Computed values

With r2SCAN+rVV10 with HSE06 band edges, we obtain for P63/mmc BN(0001) on I-42m Cu2HgGeS4(110) a valence-band offset (BN minus Cu₂HgGeS₄) of -0.695 eV and a conduction-band offset (BN minus Cu₂HgGeS₄) of 3.74 eV.
With r2SCAN+rVV10, we obtain for Pnma SrNbO3(100) on P42/mnm SnO2(100) a minimum atom–atom distance between film and substrate of 1.90 Å and an interface dipole potential step ΔV of -3.74 eV.
With r2SCAN+rVV10, we obtain for tetragonal Ti₅Se₄ (110) on a cubic Ni (100) substrate a work of interfacial separation of 2.19 J m⁻², a minimum atom–atom distance between film and substrate of 2.30 Å and a Φ(Ti₅Se₄) − Φ(Ni) of -1.41 eV.
Calculations on the cubic ZnS (100)/orthorhombic SrCaSn (001) heterojunction, lattice match 2 with r2SCAN+rVV10 with HSE06 band edges yield a valence-band offset (ZnS minus SrCaSn) of -1.98 eV and a conduction-band offset (ZnS minus SrCaSn) of 0.802 eV.
With r2SCAN with HSE06 band edges, we obtain for Y3Ge5 on InP(001) (remark: this method failed a lab check: a barrier's change between two contacts on one III–V crystal; this method failed a lab check: a barrier's change between two nitrides or other such compounds on Si or Ge) an n-SBH of 0.517 eV and a p-SBH of 0.820 eV.
With r2SCAN+rVV10, we obtain for hexagonal Mg (10-11) on a tetragonal BaTe₂ (101) substrate (remark: this method failed a lab check: work of separation) a work of interfacial separation of 1.24 J m⁻².
With r2SCAN+rVV10 with HSE06 band edges, we obtain for the tetragonal ZnSiAs₂ (100)/tetragonal SnO (001) heterojunction a valence-band offset (ZnSiAs₂ minus SnO) of -0.338 eV and a conduction-band offset (ZnSiAs₂ minus SnO) of 1.11 eV.
Calculations on W (110) (Im-3m) on a cubic Pd (110) substrate, lattice match 2 with r2SCAN+rVV10 yield a work of interfacial separation of 4.71 J m⁻², a minimum atom–atom distance between film and substrate of 2.43 Å and a Φ(W) − Φ(Pd) of 0.0569 eV.
Calculations on cubic CaS (100) on an orthorhombic Ca₂Si (001) substrate with r2SCAN+rVV10 yield a work of interfacial separation of 0.778 J m⁻², a minimum atom–atom distance between film and substrate of 2.80 Å and an interface dipole potential step ΔV of -0.299 eV.
Calculations on P4/nmm PrOI(001) on Fd-3m Ge(110), fit 2 with r2SCAN+rVV10 with HSE06 band edges (remark: 4f levels left out) yield a valence-band offset (PrOI minus Ge) of -2.38 eV and a conduction-band offset (PrOI minus Ge) of 1.27 eV.
Calculations on ZrO₂ (101) (tetragonal zirconia structure) covered by Pt (111) with r2SCAN+rVV10 yield an interfacial distance of 2.04 Å.
Calculations on P-3m1 PtS2(0001) on P63/mmc MoTe2(0001) with r2SCAN+rVV10 yield a work of interfacial separation of 0.355 J m⁻², a minimum atom–atom distance between film and substrate of 3.64 Å and an interface dipole potential step ΔV of 0.386 eV.
With r2SCAN+rVV10, we obtain for cubic ScAl₃ (111) on a trigonal HfSe₂ (0001) substrate a minimum atom–atom distance between film and substrate of 2.79 Å and an interface dipole potential step ΔV of -0.658 eV.
Calculations on the cubic Ag (110)/cubic NbFeSb (110) contact with r2SCAN+rVV10 with HSE06 band edges (remark: this method failed a lab check: a barrier's change between two metals on one substrate) yield an n-SBH of 0.741 eV and a p-SBH of 0.515 eV.
With r2SCAN+rVV10, we obtain for cubic SrTiO₃ (110) on a rhombohedral TlSbTe₂ (01-12) substrate a work of interfacial separation of 0.454 J m⁻², a minimum atom–atom distance between film and substrate of 2.10 Å and an interface dipole potential step ΔV of -0.479 eV.
With r2SCAN+rVV10, we obtain for Fm-3m Ag(100) on Fm-3m Cs2ZrCl6(100), fit 4 (remark: this method failed a lab check: work of separation) a work of interfacial separation of 0.217 J m⁻².
Calculations on cubic Cu (110) on a cubic La₂Zr₂O₇ (110) substrate with r2SCAN+rVV10 (remark: this method failed a lab check: work of separation) yield a work of interfacial separation of 0.921 J m⁻².
With r2SCAN, we obtain for YRh6Si4 (space group P-6m2) a heat of formation of -1.05 eV atom⁻¹.
Calculations on Ta₂C (0001) (anti-CdI2 type) covered by Cr (110) with r2SCAN+rVV10 yield an interfacial distance of 2.31 Å.
Calculations on the cubic Al (110)/cubic Sc₂O₃ (110) contact with r2SCAN+rVV10 with HSE06 band edges (remark: this method failed a lab check: a barrier's change between two metals on one substrate) yield an n-SBH of 1.18 eV and a p-SBH of 4.51 eV.
Calculations on Fd-3m LaRh2(111) on P-6m2 InSe(0001) with r2SCAN+rVV10 with HSE06 band edges (remark: this method failed a lab check: a barrier's change between two metals on one substrate) yield an n-SBH of 0.0232 eV and a p-SBH of 1.08 eV.
Calculations on the Rh₃Sr–a-HfO₂ interface with r2SCAN (remark: a learned potential made the glass; this method failed a lab check: effective work function on HfO₂) yield a metal gate effective work function of 3.62 eV.
Calculations on monoclinic La₂SiO₅ (100) on a rhombohedral AlF₃ (11-20) substrate with r2SCAN+rVV10 yield a work of interfacial separation of 1.01 J m⁻², a minimum atom–atom distance between film and substrate of 1.77 Å and an interface dipole potential step ΔV of -2.95 eV.
Calculations on monoclinic NbAs₂ (20-1) on a hexagonal MoS₂ (0001) substrate, lattice match 2 with r2SCAN+rVV10 yield a minimum atom–atom distance between film and substrate of 3.02 Å and an interface dipole potential step ΔV of -0.0623 eV.
With r2SCAN+rVV10 with HSE06 band edges, we obtain for a PbI₂/SnS heterobilayer a conduction-band offset (PbI₂ minus SnS) of -1.30 eV.
With r2SCAN, we obtain for the IrTi–a-HfO₂ interface (remark: a learned potential made the glass; this method failed a lab check: effective work function on HfO₂) a metal gate effective work function of 3.88 eV.
With r2SCAN+rVV10, we obtain for SrAu2 (space group P6/mmm) (partner: sapphire(0001)) an interfacial adhesion work W_adh with α-alumina (0001) (DFT, r²SCAN+rVV10) of 1.96 J m⁻² and a wetting ratio Wa/Wc on α-Al₂O₃(0001) from r2SCAN with rVV10 dispersion of 0.94.
Calculations on cubic Nb (100) on a rhombohedral CaPtF₆ (11-20) substrate with r2SCAN+rVV10 yield a minimum atom–atom distance between film and substrate of 1.98 Å and an interface dipole potential step ΔV of -2.84 eV.
With r2SCAN+rVV10, we obtain for cubic CuAu₃ (111) on an orthorhombic BiGaO₃ (010) substrate a minimum atom–atom distance between film and substrate of 3.21 Å and an interface dipole potential step ΔV of 1.10 eV.
Calculations on cubic ScAl₃ (100) on a cubic AlAs (100) substrate, lattice match 2 with r2SCAN+rVV10 (remark: this method failed a lab check: work of separation) yield a work of interfacial separation of 1.73 J m⁻².
When Li3Tl (Fm-3m) is measured, the volume is 18.55 Å³/atom (diffraction). With r2SCAN, we obtain for Li3Tl (space group Fm-3m) a mean atomic volume of 18.3 A^3/atom.
Calculations on the CoTa–a-ZrO₂ interface with r2SCAN (remark: a learned potential made the glass) yield a Φm,vac (separated metal slab) of 4.10 eV and an unrelaxed W_sep of 3.17 J m⁻².